Computed values

[DFT-PBEsol] V2GaC (space group R-3m, no. 166) (remark: without LO-TO splitting): ω_max(Γ) = 732 cm^-1
[DFT-HSE06] ordered Sn2.5Ge0.5C2 (space group I-4m2, no. 119): ΔEf = 0.79 eV/atom
[r2SCAN+D3(BJ)-ATM] CsAuCl6 (space group R-3) (remark: doubtful): effective mass of electrons = 2.82 m₀
[DFT-PBEsol] Sr2CaMgO4 (space group Cmmm, no. 65): volume per atom = 14.5 Å³/atom
[BLYP] RhAuAg4 (space group Pmmm, no. 47): average DOS within approximately ±0.2 eV of the Fermi level = 0.589 states/eV per atom, spin polarization around the Fermi energy = -27.21 %, max. atomic spin moment ms = 0.412 μ_B
[DFT-r2SCAN] alpha-Co (space group P6_3/mmc, no. 194), uniaxial strain ε = -1% along [1-100]: average DOS within approximately ±0.2 eV of the Fermi level = 0.775 states/eV per atom, spin polarization around the Fermi energy = -67.86 %, max. atomic spin moment ms = 1.824 μ_B, strain energy = 0.619 meV per atom, σ (uniaxial, tension positive) = -1.948 GPa; vs expt.: unstrained Co (P63/mmc): ordered moment 1.71 μB (powder, for Co)
[DFT-PBEsol] InAl3P2Sb2 (space group Cm), +2% biaxial strain in the (001) plane (remark: without LO-TO splitting): ω_max(Γ) = 407 cm^-1
[DFT-r2SCAN] ordered Cs0.5Rb0.5HTe (space group Pm, no. 6): ΔEf = -0.66 eV/atom
[DFT-PBEsol] Sc6Cr2InS3 (space group C2/m, no. 12) (remark: not the ground state): ΔEf = -0.81 eV/atom
[mBJ] BeHgSi2P4 (space group I-4, no. 82): effective mass of electrons = 0.43 m₀
[HISS] Ga4BAs5 (space group I-4, no. 82): calculated band gap = 2.13 eV
[SevenNet-l3i5 (machine-learned potential)] SrHfPt2 (space group P4/mmm, no. 123): ΔEf = -0.98 eV/atom